Ba2CaWO6 (C2/m), (010) surface, 5.9 Å film by HSE06 => computed smallest valence-to-conduction band gap at the same k-point 3.778 eV; vs measured: bulk Ba2CaWO6 (I4/m): band gap = 3.6 eV (powder, diffuse reflectance)
Au1 Ba1 S3 Sc1 (Cmcm, orthorhombic), (110) surface plane, 7.6 Å thick film by HSE06 => computed smallest valence-to-conduction band gap at the same k-point 2.779 eV
Ba4 I5 Sb1 (C2/m, monoclinic), (100) surface plane, 10.1 Å thick film by HSE12 => computed smallest valence-to-conduction band gap at the same k-point 2.343 eV
SnTeS4 (Pmn21), sheet, 3 layers by TPSS => computed smallest valence-to-conduction band gap at the same k-point 1.155 eV
ordered CdSn₀.₅Si₀.₅P₂ (I4̄, tetragonal), (100) surface plane, 5.8 Å thick film by HISS => computed smallest valence-to-conduction band gap at the same k-point 1.742 eV
Cd1 Pb5 S6 (C2/m, monoclinic), (010) surface plane, 12.3 Å thick film by HSE06 => computed smallest valence-to-conduction band gap at the same k-point 1.963 eV
Hg1 Na2 Se4 Sn1 (I4̄, tetragonal), (100) surface plane, 13.5 Å thick film by HSE06 => computed smallest valence-to-conduction band gap at the same k-point 2.265 eV
FrTlCl3 (Fm-3m), (110) surface, 15.6 Å film by HSE06 => computed smallest valence-to-conduction band gap at the same k-point 2.397 eV
ordered PdSe₀.₅S₁.₅ (Pc, monoclinic), isolated sheet, 3-layer stack by r2SCAN+rVV10 => computed smallest valence-to-conduction band gap at the same k-point 0.919 eV
Br1 Sb1 Sr2 (R3̄m, rhombohedral), (112̄0) surface plane, 7.1 Å thick film by HSE06 => computed smallest valence-to-conduction band gap at the same k-point 0.919 eV
red copper oxide (Cu₂O) (Cmcm, orthorhombic), (100) surface plane, 7.4 Å thick film by HSE06 => computed smallest valence-to-conduction band gap at the same k-point 2.373 eV; vs measured: bulk Cu2O (cubic, Pn-3m): band gap = 2.17 eV (298 K)
Ba1 Mg1 S2 (Pnma, orthorhombic), (100) surface plane, 14.3 Å thick film by HSE06 => computed smallest valence-to-conduction band gap at the same k-point 2.068 eV